Calculated properties

MoCrO6 (Pm) by PBE+D3(BJ) -> volume 15 Å³/atom
rhombohedral Sr2Hg4TlIn (R-3m), -1.2% strain applied along the [0001] axis by DFT (PBEsol) -> volume 26 Å³/atom
2H-silicon carbide (P6_3mc) by DFT (r2SCAN) -> volume 10 Å³/atom; vs observed: volume = 10.34 Å³/atom (diffraction)
trigonal Cd2Zn2Se2TeS (P31m) by PET-MAD-S 1.6+D3(BJ) (machine-learned potential) -> volume 26 Å³/atom
monoclinic AlBNP (Cm), -0.5% strain applied along the [001] axis by DFT (PBEsol) -> volume 12 Å³/atom
WO3 (P-421m) by PET-MAD-S 1.6 (machine-learned potential) -> volume 14 Å³/atom; vs observed: WO3 (P21/c): volume = 13.24 Å³/atom (diffraction)
CuAu-ordered In0.5Ga0.5P (P-4m2) by PBE+D3(BJ) -> volume 23 Å³/atom
galena (lead(II) sulfide) by DFT (PBE) -> volume 27 Å³/atom; vs observed: volume = 25.86 Å³/atom (120 K, diffraction)
Cs2CdZnO3 (Pc), +3% biaxial strain in the (100) plane by DFT (PBEsol) -> volume 19 Å³/atom
NbMoCSi (Pmn21) by SevenNet-0 (machine-learned potential) -> volume 13 Å³/atom
cubic perovskite barium plumbate by SCAN -> volume 16 Å³/atom; vs observed: BaPbO3 (C2/m): volume = 15.47 Å³/atom (diffraction)
trigonal Ge2Ga2S5 (P-3m1) by DFT-LDA -> volume 18 Å³/atom
tetragonal hafnium diselenide (HfSe2) (P4_2/nmc) by PET-OMat-S+D3(BJ) (machine-learned potential) -> volume 23 Å³/atom
Y2Se2Te (I-4m2), at 2 GPa by PET-MAD-S 1.6+D3(BJ) (machine-learned potential) -> volume 32 Å³/atom
monoclinic HfCrO4 (P2_1/c) by PBE+U -> volume 11 Å³/atom
rhombohedral BiSbSeTe2 (R3m) by optB88-vdW -> volume 34 Å³/atom
trigonal AuSbCl2I2 (P3m1) by PBE+D3(BJ) -> volume 29 Å³/atom
tetragonal B12PbGe (P4/mmm) by PET-MAD-S 1.6 (machine-learned potential) -> volume 10 Å³/atom
tetragonal Hf2TiN3 (I4/mmm) by DFT (PBE) -> volume 11 Å³/atom
tetragonal ScCo4Al8 (I4/mmm), (110)-plane biaxial strain: -1.6% by DFT (PBEsol) -> volume 13 Å³/atom
double perovskite strontium aluminum tantalate by CHGNet 0.3.0 (machine-learned potential) -> volume 12 Å³/atom
trigonal Sn6O (P-31m) by GFN1-xTB (tight binding) (remark: doubtful: it relaxed to a cell whose proportions differ from the given one's by over 8%) -> volume 18 Å³/atom
trigonal PdNiGe (P3m1), (0001)-plane biaxial strain: +0.8% by DFT (PBEsol) (remark: doubtful: it relaxed to a cell whose proportions differ from the given one's by over 8%) -> volume 13 Å³/atom
monoclinic HfTi3VN5 (Cm) by MACE-MPA-0 (machine-learned potential) -> volume 10 Å³/atom